Within RPBE, the (100) facet of rutile (TiO2) (t_film = 6.9 Å) is found to have an ionization potential of 7.65 eV. Measurements on TiO2 (P42/mnm) find an ionisation energy of 8 eV ((110) face).